GFN1-xTB (tight binding) run on SiGe in Pmm2, +3% biaxial strain in the (001) plane finished: elastic strain energy = 14.09 meV atom⁻¹, ⟨σ_∥⟩ (tension positive) = 3.138 GPa
PET-OMAD-S (machine-learned potential) run on cubic perovskite CaSnO₃ in Pm-3m finished: average volume per atom = 13 Å³ per atom [experiment: volume 12.28 Å³/atom (diffraction)]
PET-OMat-S (machine-learned potential) run on tetragonal Bi₂O₂Se in I4/mmm, -1.5% uniaxial strain along [001] finished: average volume per atom = 19 Å³ per atom [experiment: unstrained Bi2O2Se (I4/mmm): volume 18.49 Å³/atom (diffraction)]
PBEsol run on trigonal CdZn₅Se₆ in P3m1 finished: lowest Γ-point phonon frequency excluding acoustic modes (imaginary reported as negative) = 26.90 cm⁻¹
r2SCAN run on monoclinic HfWO₅ in Pm (remark: doubtful: the cell's symmetry or starting geometry may have kept it from a lower structure) finished: calculated energy band gap = 1.9 eV
WC run on cubic LiPt in Pm-3m (remark: doubtful) finished: mean Fermi speed = 9.491 10⁵ m/s
r2SCAN run on monoclinic In₂Al₂S₅O in C2 finished: average volume per atom = 18 Å³ per atom
PBEsol run on trigonal Hf₄W₂BN in P-3m1 (remark: doubtful: it includes the strain energy of another functional's geometry) finished: E_f = -0.4 eV/atom
r2SCAN+D3(BJ) run on fluorite-type AuGa₂ finished: average DOS within approximately ±0.2 eV of the Fermi level = 0.285 states/eV per atom, mean Fermi speed = 11.64 10⁵ m/s
PBE+U run on Ba3Ni2O5F2 in I4/mmm finished: maximum site-projected spin moment = 1.560 μ_B
SevenNet-0 (machine-learned potential) run on tetragonal TaMoCuAl₅ in P4/mmm finished: lowest Γ-point phonon frequency excluding acoustic modes (imaginary reported as negative) = 77.41 cm⁻¹
PBEsol run on tetragonal Be₂RuPt in P4/mmm, +2.4% shear strain between [100] and [001] finished: average DOS within approximately ±0.2 eV of the Fermi level = 0.594 states/eV per atom, mean Fermi speed = 4.947 10⁵ m/s, elastic strain energy = 2.155 meV atom⁻¹, shear stress = 2.672 GPa
LAK run on monoclinic WGePbO₆ in P2 finished: electron effective mass = 1.25 m_e
rigid-ion Morse (force field) run on ZrO2 in Pca21, +1% biaxial strain in the (001) plane, other dimensions held finished: lowest Γ-point phonon frequency excluding acoustic modes (imaginary reported as negative) = 181.0 cm⁻¹
revPBE+D3 run on rhombohedral ordered AlP₀.₅As₀.₅ in R3m finished: electron effective mass = 0.35 m_e
rigid-ion Morse (force field) run on rhombohedral MgNiO₂ in R-3m finished: total-energy difference E − E(ordered P3m1) = -0.055 meV atom⁻¹
GW (G₀W₀@PBE) run on LiH in Fm-3m, +5.4% shear strain between [110] and [001] finished: calculated minimum direct band gap = 4.819 eV
rev-vdW-DF2 run on monoclinic ordered Sc₀.₇₅Ga₀.₂₅N in Pm finished: average volume per atom = 13 Å³ per atom
PBE0@PBE run on orthorhombic YLiS₂O₈ in Amm2, at 5 GPa finished: calculated energy band gap = 8.1 eV
r2SCAN run on Cs2NaYCl6 in P4/mmm, P4/mmm order with 33% unlike pairs finished: average volume per atom = 32 Å³ per atom [experiment: Cs2NaYCl6 (Fm-3m): volume 30.97 Å³/atom (diffraction)]
PET-MAD-S 1.6 (machine-learned potential) run on tetragonal Na₂FBr in P4/mmm finished: average volume per atom = 21 Å³ per atom
PBEsol run on Bi₅SbSeTe₈, 2D sheet, +0.75% uniaxial strain along a shortest lattice vector finished: CBM depth below vacuum = 4.6 eV
PET-OMat-S (machine-learned potential) run on B1 SiC, +3.6% uniaxial strain along [111] finished: lowest Γ-point phonon frequency excluding acoustic modes (imaginary reported as negative) = 316.8 cm⁻¹
PBE run on orthorhombic WNbIrPt in Pmm2 finished: average DOS within approximately ±0.2 eV of the Fermi level = 0.704 states/eV per atom, mean Fermi speed = 4.318 10⁵ m/s